Crystal, Symmetry, System, Theory, Remark, Result, lab value
ZrNbNi2, Pm, -3.6% strain applied along the [010] axis, PBEsol+SOC, -, average DOS within approximately ±0.2 eV of the Fermi level 1.099 states/eV per atom; ⟨v_F⟩ 2.139 10⁵ m/s, -
Si7Ge, P-43m, under biaxial strain of +1.2% in the (001) plane, r2SCAN, -, volume 20.7 Å³ per atom, -
Ta, Im-3m, -, PBEsol, -, bulk modulus K 211 GPa, "bulk modulus = 197 GPa (polycrystal, 293 K)"
ZrPdTe2S2, P2/m, -, PET-OMat-S (machine-learned potential), -, volume 24.2 Å³ per atom, -
Cr3MnSe4, P2/m, "ε = +3.6% along [100], all other strain components zero", r2SCAN, -, net spin moment 0.10 μ_B/atom, -
LuAgSSe, I41md, -, LDA, doubtful: it includes the strain energy of another functional's geometry, formation energy per atom -1.19 eV per atom, -
Re2FeCu, Pmm2, -1.2% uniaxial strain along [001], MACE-MPA-0 (machine-learned potential), -, volume 13.3 Å³ per atom, -
HfVS4, R-3m, -, PBE, -, volume 18.4 Å³ per atom, -
BaSrZrHfO6, Pmmm, lattice fixed to that of BaSrZrTiO6, LDA, -, mean NN distance 2.170 Å; avg. NN distance at the Hf site (6 neighbors) 2.004 Å, -
NbMoO5, Amm2, -2.25% biaxial strain in the (001) plane, PBEsol, doubtful, max. atomic spin moment m_s 0.186 μ_B, -
K4ZnP2, R-3m, -, PBEsol, -, D_calc 2.025 g/cm^3; mean NN distance 2.809 Å; lattice parameter a 5.577 Å; c 25.92 Å; avg. NN distance at the Zn site (2 neighbors) 2.195 Å, "a = 5.664, c = 26.101 Å (diffraction)"
TaW3S6Te2, P-6m2, +1.5% biaxial strain in the (0001) plane, PBE+D3(BJ), -, relative change in the (0001) interplanar spacing -0.445 %, -